Simulation summary

HSE predicts that Zr3Rh2IrBi3 (space group Imm2) has a calculated minimum vertical gap between the valence and conduction bands of 1.51 eV.
HSE predicts that GdU2O5F (space group No. 44) has a calculated minimum vertical gap between the valence and conduction bands of 2.68 eV and a density of 9.89 g/cm³.
HSE predicts that As2NH3I4 (space group No. 1) has a calculated minimum vertical gap between the valence and conduction bands of 2.90 eV.
HSE predicts that MgSn(BO3)2 (space group No. 148) has a calculated minimum vertical gap between the valence and conduction bands of 6.00 eV.
r²SCAN predicts that TiRu3Sn2 (space group No. 164) has a calculated minimum vertical gap between the valence and conduction bands of 0.25 eV.
HSE gives CuAcOS (space group No. 129) a calculated minimum vertical gap between the valence and conduction bands of 2.82 eV.
HSE predicts that NaMgBi (space group P4/nmm) has a calculated minimum vertical gap between the valence and conduction bands of 0.77 eV.
r²SCAN+U predicts that Li9Fe5F20 (space group C2) has a calculated minimum vertical gap between the valence and conduction bands of 2.54 eV.
HSEsol predicts that Ba2ZrSnO6 (space group No. 123) has a calculated minimum vertical gap between the valence and conduction bands of 4.57 eV and a density of 6.87 g/cm³. Experiment gives BaZr0.5Sn0.5O3 (alloy, Pm-3m) a band gap of 4.2 eV (UV-vis diffuse reflectance at room temperature).
r²SCAN gives NiCrBO4 (space group No. 62) a calculated minimum vertical gap between the valence and conduction bands of 2.81 eV.
HSE predicts that AgYTe2 (space group No. 166) has a calculated minimum vertical gap between the valence and conduction bands of 2.54 eV, a density of 6.41 g/cm³ and an E_hull (compound itself excluded from the hull) of 66 meV per atom. When AgYTe2 (trigonal, CuScS2 type, P3m1) is measured, the density is 6.6 g/cm³ (X-ray).
HSE predicts that LiLu2CuTe4 (space group P3m1) has a calculated minimum vertical gap between the valence and conduction bands of 2.03 eV.
HSE gives ordered FeSe0.5S1.5 (space group No. 4) a calculated minimum vertical gap between the valence and conduction bands of 1.92 eV.
HSE gives α-NaS (space group P-62m) a calculated minimum vertical gap between the valence and conduction bands of 2.88 eV, a density of 2.02 g/cm³ and an E_hull (compound itself excluded from the hull) of -15 meV per atom. Experimentally, it has a density of 2.01 g/cm³ (α, Na2O2 type).
HSE gives Mg2BiI (space group P-3m1) a calculated minimum vertical gap between the valence and conduction bands of 1.38 eV.
r²SCAN predicts that Cs2CuF6 (space group No. 139) has a calculated minimum vertical gap between the valence and conduction bands of 0.41 eV.